Simulation summary

DFT-LDA run on ScGaN2 (space group Cm, #8) finished: computed smallest direct gap = 1.865 eV
TASK run on GaAlSe2 (space group Pnma), on the lattice of GaAlTe2 (remark: doubtful: a control may not isolate what it is meant to, or may not be quite as described) finished: computed smallest direct gap = 2.917 eV
B3LYP+SOC run on Cd6ZnS7 (space group R3m, #160) finished: computed smallest direct gap = 2.401 eV
LAK run on AlB2N3 (space group I-4m2, #119), pressurized to 4.5 GPa finished: computed smallest direct gap = 4.630 eV
GW (G0W0 from r2SCAN) run on SbNTe (space group P2_1/c, #14), biaxially strained by +3% in the (001) plane, cell otherwise fixed finished: computed smallest direct gap = 1.812 eV
EV93 run on CdHe2TiF6 (space group Fm-3m, #225) finished: computed smallest direct gap = 5.012 eV
rev-vdW-DF2 run on MgZn4Se3Te2 (space group R3m), -2% biaxial strain in the (0001) plane finished: computed smallest direct gap = 0.419 eV
r2SCAN meta-GGA run on In5P3As2 (space group I-4m2, #119) finished: computed smallest direct gap = 0.617 eV; vs experiment: In5P3As2 (alloy, F-43m): band gap 0.93 eV (film, 4 K, photoluminescence)